* BaLa2O4 [Pnma]: derived from HSE06, and from the study of self-trapping (r2SCAN, with the carrier's self-interaction removed), with any spin-orbit correction computed band gap, with any spin-orbit shift, less the depth of the self-trapped hole's level 3.33 eV
* Zn$_3$(BO$_3$)$_2$ (zinc orthoborate) [Pnnm]: r2SCAN+rVV10 volume 9.4 Å³/atom; vs experimental value: Zn3(BO3)2 (Cc): volume = 11.16 Å³/atom (diffraction)
* Ta (tantalum) [Cmmm]: r²SCAN density 16.26 g/cm³, energy above competing phases 32 meV/atom, cohesive energy 7.93 eV/atom, states at Fermi level 0.61 per eV per atom; vs experimental value: Ta (Im-3m): cohesive energy = 8.1 eV per atom (0 K); Ta (cubic, Im-3m): density = 16.6 g/cm³
* Hg$_2$(S$_2$)(SO$_4$) [C2]: HSE06 computed band gap 2.81 eV
* TaIr$_4$Sb [I4/mmm]: r²SCAN net magnetic moment 0.00 μB/atom
* LiAgSiS$_3$ [C222$_1$]: r²SCAN formation energy -0.83 eV/atom
* CuZn$_2$NiS$_4$ [I$\bar{4}$2m]: r²SCAN volume 18.4 Å³/atom
* KBiO$_2$ [C2/c]: r²SCAN mean surface energy of the equilibrium shape 0.30 J/m², share of the equilibrium shape on its main form of face 31 %, flatness of the equilibrium shape 1.51, elongation of the equilibrium shape 1.3, sphericity of the equilibrium shape 0.86, formation energy of a 5 nm particle -1.446 eV per atom
* TlMg$_4$In$_7$S$_{16}$ [P2/m]: r²SCAN shear modulus 28 GPa, Young's modulus 74 GPa
* MgSnF$_4$ [Pnna]: HSE06 computed band gap 3.94 eV
* CaAlSiO$_4$F [C2/c]: a hybrid's calculation of manganese's light (HSE06 ΔSCF on r2SCAN+U's structure, scaled to measurement) energy of Mn²⁺'s emission 2 eV
* Pd$_7$Se$_4$ [P2$_1$2$_1$2]: r²SCAN net magnetic moment 0.00 μB/atom
* Cd15ZnSe16S16 [R3]: r²SCAN net magnetic moment 0.00 μB/atom
* SiBAsO$_6$ (100) surface [C2], against: CdTe: r2SCAN+rVV10 semilocal ionisation energy 9.86 eV, semilocal electron affinity 4.73 eV
* Mg$_{17}$V$_6$O$_{32}$ (10$\bar{1}$1) surface [R$\bar{3}$m]: r²SCAN (remark: may be polar) surface energy 1.38 J/m2
* SrBiCuO₂S [P4/nmm]: optB86b-vdW density 6.60 g/cm³, energy above competing phases 46 meV/atom, states at Fermi level 0.16 per eV per atom
* La$_4$Au$_3$Ge [Pmm2]: r²SCAN formation energy -0.89 eV/atom
* ScAu$_2$Ga [Cmcm]: r²SCAN volume 18.2 Å³/atom
* La$_{12}$GaSn$_2$VO$_{24}$ [R$\bar{3}$]: r²SCAN shear modulus 30 GPa, Young's modulus 82 GPa
* NbTcO$_6$ [P$\bar{4}$2$_1$m]: HSE06 computed least direct gap 2.63 eV, computed band gap with spin-orbit coupling 2.57 eV
* Fe$_{14}$GaSi [P4/mmm]: r²SCAN volume 12.0 Å³/atom
* In2ZrN2 [P-3m1]: r²SCAN density 6.13 g/cm³, energy above competing phases 200 meV/atom, cohesive energy 4.68 eV/atom, states at Fermi level 0.31 per eV per atom
* KSi (potassium silicide) [P$\bar{4}$3n]: HSE06 net magnetic moment 0.00 μB/atom
* Mg$_7$MoInSn$_7$Sb$_{16}$ [P1]: HSE06 computed band gap 0.00 eV
* AlIr$_2$O$_6$ (110) surface [C2/m]: r²SCAN surface energy 2.07 J/m2
* Zn$_3$BeO$_4$ [P$\bar{4}$3m]: r2SCAN+rVV10 formation energy -1.95 eV/atom
* Pr$_3$Sm$_2$Ge$_3$ (11$\bar{2}$2) surface [P6$_3$/mcm]: r²SCAN work function 3.20 eV
* SnGeTe2 [R3m]: the study of doping limits (r2SCAN, against HSE06's band edges) p-type doping limit above the valence-band top -0.45 eV, n-type doping limit below the conduction-band bottom 0.60 eV
* Cd$_9$Te$_7$Se$_2$ [F$\bar{4}$3m]: r2SCAN+rVV10 formation energy -0.51 eV/atom
* NaBa$_3$SiS$_3$ [I$\bar{4}$3m]: r²SCAN formation energy -1.79 eV/atom
* BaCoAl$_4$ [Pmma]: r²SCAN density 4.10 g/cm³, energy above competing phases 61 meV/atom, cohesive energy 3.86 eV/atom, states at Fermi level 0.44 per eV per atom
* BaHfBi [I4/mmm]: r2SCAN+rVV10 (remark: the magnetic order is undecided) largest atomic moment 0.28 μB, magnetisation 0.00 T, size of the spin polarisation at Fermi level 0.00 %